DFT results

Calculations on NaAlS2 (#166) with GGA-PBEsol (remark: without LO-TO splitting) yield a top optical phonon of 437 cm-1.
Calculations on SrRu2As2 (I4/mmm) with GGA-PBEsol (remark: without LO-TO splitting) yield a top optical phonon of 280 cm-1.
With GGA-PBEsol, we obtain for RbH2SI (#51) (remark: without LO-TO splitting) a top optical phonon of 2361 cm-1.
Calculations on TaPdCu4 (#216) with PET-OMat-S (machine-learned potential) (remark: without LO-TO splitting) yield a top optical phonon of 373 cm-1.
Calculations on ZrNi2Si2 (I4/mmm) (-1.5% biaxial strain in the (110) plane) with GAM (remark: without LO-TO splitting) yield a top optical phonon of 593 cm-1.
Calculations on MgZn4Se5 (#82) with SevenNet-l3i5 (machine-learned potential) (remark: without LO-TO splitting) yield a top optical phonon of 271 cm-1.
Calculations on MgScZn (#189) with r2SCAN meta-GGA (remark: without LO-TO splitting) yield a top optical phonon of 284 cm-1.
Calculations on Ga3SbAs2 (I-4m2) with r2SCAN meta-GGA (remark: without LO-TO splitting) yield a top optical phonon of 254 cm-1.
Calculations on BaCa2Y (#123) with HSE03 (remark: without LO-TO splitting) yield a top optical phonon of 154 cm-1.
With GGA-PBEsol, we obtain for SnSi6C7 (#119) (remark: without LO-TO splitting) a top optical phonon of 905 cm-1.
With BEEF-vdW, we obtain for Cd2Zn2SeTe3 (#115) (remark: without LO-TO splitting) a top optical phonon of 186 cm-1.
Calculations on In2Al3AsBi4 (#160) with r2SCAN meta-GGA (remark: without LO-TO splitting) yield a top optical phonon of 298 cm-1.
With r2SCAN meta-GGA, we obtain for RbCaIrH6 (#216) (remark: without LO-TO splitting) a top optical phonon of 2035 cm-1.
Calculations on Sn6SiO8 (#216) (under 5 GPa pressure) with HISS (remark: without LO-TO splitting) yield a top optical phonon of 916 cm-1.
Calculations on Ga2AlN3 (#119) (under 10 GPa pressure) with GGA-PBEsol (remark: without LO-TO splitting) yield a top optical phonon of 774 cm-1.
Calculations on Na4AgCl5 (#166) with GGA-PBEsol (remark: without LO-TO splitting) yield a top optical phonon of 246 cm-1.
With HSE06+D3(BJ), we obtain for Hf3SSe4Te (#156) (remark: without LO-TO splitting) a top optical phonon of 313 cm-1.
With BEEF-vdW, we obtain for Ti3Si (#139) (in the Ti3Ge lattice) (remark: without LO-TO splitting) a top optical phonon of 308 cm-1.
Calculations on SnCd2Te3 (#40) with GGA-PBEsol (remark: without LO-TO splitting) yield a top optical phonon of 122 cm-1.
Calculations on TiIr3O8 (#148) with PET-MAD-S 1.6 (machine-learned potential) (remark: without LO-TO splitting) yield a top optical phonon of 634 cm-1.
Calculations on Ba3In2O6 (I4/mmm) (+4.5% shear strain between [110] and [001]) with GGA-PBEsol (remark: without LO-TO splitting) yield a top optical phonon of 562 cm-1.
When unstrained BP (zinc blende, F-43m) is measured, the highest zone-centre phonon is 794 cm⁻¹ (300 K, Raman scattering). With PET-MAD-S 1.6 (machine-learned potential), we obtain for zinc-blende BP (F-43m) (-1.6% uniaxial strain along [001]) (remark: without LO-TO splitting) a top optical phonon of 814 cm-1.
With GGA-PBEsol, we obtain for Ta3NbRh4 (#139) (remark: without LO-TO splitting) a top optical phonon of 233 cm-1.
Calculations on SnSi7 (#38) with GGA-PBEsol (remark: without LO-TO splitting) yield a top optical phonon of 486 cm-1.
With N12, we obtain for KNa4CuO2Se (P4/mmm) (+1.5% uniaxial strain along [001]) (remark: without LO-TO splitting) a top optical phonon of 627 cm-1.
With PET-OMAD-S (machine-learned potential), we obtain for Sb4AlP4As (#119) (remark: without LO-TO splitting) a top optical phonon of 411 cm-1.
With PET-MAD-S 1.6 (machine-learned potential), we obtain for HfGe2 (Cmcm) (-0.75% biaxial strain in the (001) plane) (remark: without LO-TO splitting) a top optical phonon of 244 cm-1.
Calculations on TiNb2MoN4 (#25) with PET-OMAD-S (machine-learned potential) (remark: without LO-TO splitting) yield a top optical phonon of 666 cm-1.
Calculations on Cs2Te (#225) with GGA-PBEsol (remark: without LO-TO splitting) yield a top optical phonon of 74 cm-1.
Calculations on Tl2Au2Se3S (#38) with r2SCAN meta-GGA (remark: without LO-TO splitting) yield a top optical phonon of 305 cm-1.
Calculations on MgHg4S3Te2 (#160) with r2SCAN meta-GGA (remark: without LO-TO splitting) yield a top optical phonon of 282 cm-1.
With r2SCAN meta-GGA, we obtain for CaZrSn2O7 (#5) (in the CaZrTi2O7 lattice) (remark: without LO-TO splitting) a top optical phonon of 887 cm-1.